At the B3LYP level, CeRhIn5 in P4/mmm shows a volume of 25.1 Å^3/atom. When Na2ZnGe2Se6 (I4/mcm) is measured, the volume is 25.62 Å³/atom (293 K, diffraction). At the rVV10 level, Na2ZnGe2Se6 in I4/mcm, no. 140 shows a volume of 26.7 Å^3/atom. According to HSEsol, monoclinic SmNbO4 has a volume of 12.5 Å^3/atom. In the lab, HoCoO3 (Pnma) shows a volume of 10.27 Å³/atom (diffraction). According to DFT (r2SCAN), orthorhombic HoCoO3 has a volume of 10.1 Å^3/atom. Measurements on Li2S (Fm-3m) find a volume of 15.62 Å³/atom (diffraction). At the BLYP level, antifluorite Li2S in Fm-3m shows a volume of 15.9 Å^3/atom. Experiment gives Tl2TeI6 (P21/c) a volume of 40.12 Å³/atom (diffraction). At the revPBE+D3 level, Tl2TeI6 in P21/c, no. 14 (remark: D3 may have made this false) shows a volume of 43.3 Å^3/atom. Experiment gives HoPO4 (I41/amd) a volume of 11.86 Å³/atom (diffraction). At the DFT-PBE level, zircon-type HoPO4 shows a volume of 12.1 Å^3/atom. According to r2SCAN+D4, HfAu2 intermetallic in I4/mmm, no. 139 has a volume of 18.2 Å^3/atom. Experiment gives LiInS2 (Pna21) a volume of 22.43 Å³/atom (diffraction). According to RPBE, beta-NaFeO2-type LiInS2 has a volume of 24.5 Å^3/atom. According to r2SCANh, A15 V3Ga has a volume of 14.4 Å^3/atom. Experimentally, PrScO3 (Pnma) has a volume of 13.01 Å³/atom (298 K, diffraction). According to DFT (r2SCAN), the praseodymium scandium oxide PrScO3 in Pnma, no. 62 has a volume of 13.1 Å^3/atom. Experiment gives ZnGeAs2 (I-42d) a volume of 22.40 Å³/atom (diffraction). According to r2SCANh, chalcopyrite ZnGeAs2 has a volume of 22.4 Å^3/atom.